Computed values

Ag<sub>2</sub>PdMg<sub>3</sub>Y<sub>3</sub> (#189) by r²SCAN => interband ε2 (0.5 eV) 96, interband ε2 (0.75 eV) 51, interband ε2 (1 eV) 29, interband ε2 (1.25 eV) 16, interband ε2 (1.5 eV) 17, interband ε2 (2 eV) 14
Ag<sub>3</sub>Ce<sub>2</sub>KS<sub>6</sub> (#12) by r2SCAN+rVV10 => energy above hull 89 meV/atom, cohesive energy 4.35 eV/atom, density 4.95 g/cm³
Au<sub>2</sub>SrGeSe<sub>2</sub>S<sub>2</sub> (#5) by r2SCAN+rVV10 shifted to the HSE06 gap => calculated onset above band gap 1.12 eV, onset of direct absorption at 10 per μm 2.96 eV, direct absorption at 589 nm 0.31 per μm, efficiency of an ideal solar cell 0.5 μm thick by direct absorption 10.4 %
V<sub>5</sub>Ti<sub>3</sub>O<sub>16</sub> (#8) by r2SCAN+U shifted to the HSE06 gap => refractive index at long wavelengths 2.42, electronic permittivity 5.86, refractive index at 589 nm 2.67, birefringence at long wavelengths 0.121, birefringence at 589 nm 0.115, onset of direct absorption at 1 per μm 2.29 eV
Ir<sub>2</sub>LaB<sub>2</sub> (#70) by r²SCAN => plasma frequency 3.68 eV, rms Fermi velocity 4.37 ×10⁵ m/s, resistivity times mean free path 17.4 ×10⁻¹⁶ Ω m², lowest plasma frequency 2.95 eV, highest plasma frequency 4.47 eV, resistivity times mean free path along best axis 12.6 ×10⁻¹⁶ Ω m²
Ir<sub>2</sub>B<sub>3</sub> (#194) by r²SCAN => states at the Fermi level 0.21 per eV per atom
Li2SnP2O7 (P-1) by HSE => calculated least direct gap 5.40 eV, calculated band gap with spin-orbit coupling 5.32 eV, calculated least direct gap with spin-orbit coupling 5.36 eV
V<sub>2</sub>FeS<sub>4</sub> (#12) by r²SCAN => states at the Fermi level 0.16 per eV per atom
AuCuHf<sub>2</sub> (#99) by r²SCAN => mean Bader basin volume (Hf) 16.7 Å³, mean Bader basin volume (Cu) 15.4 Å³, mean Bader basin volume (Au) 22.3 Å³
WC-type RuB by r²SCAN => shear modulus 193 GPa, Young's modulus 484 GPa, Poisson ratio 0.25, density 9.24 g/cm³, hydrostatic bulk modulus 324 GPa, universal anisotropy index 0.17; vs experiment: bulk modulus 261 GPa (powder)
Co<sub>2</sub>PbCsCl<sub>8</sub> (#148) by HSE => calculated least direct gap 0.18 eV
KPrO2 (R-3m) by r²SCAN => mean Bader charge (K) 0.81 e, mean Bader charge (Pr) 2.11 e, mean Bader charge (O) -1.46 e
In<sub>2</sub>AgMg<sub>4</sub> (#65) by r²SCAN => absorption of a small sphere in water (400 to 700 nm) 9.3 μm²/μm³, absorption of a small sphere in water (700 to 1350 nm) 3.5 μm²/μm³
Au(H<sub>5</sub>O<sub>2</sub>)(NO<sub>3</sub>)<sub>4</sub>·H<sub>2</sub>O (#15) by HSE => calculated least direct gap 3.93 eV, calculated band gap with spin-orbit coupling 3.93 eV, calculated least direct gap with spin-orbit coupling 3.97 eV
ZrTeSe (#186) by r2SCAN+rVV10 => shear modulus 15.5 GPa, Young's modulus 39.4 GPa, Poisson ratio 0.27, density 5.69 g/cm³, hydrostatic bulk modulus 25.1 GPa, universal anisotropy index 5.1
FeY<sub>2</sub>B<sub>6</sub> (#55) by r²SCAN => states at the Fermi level 0.11 per eV per atom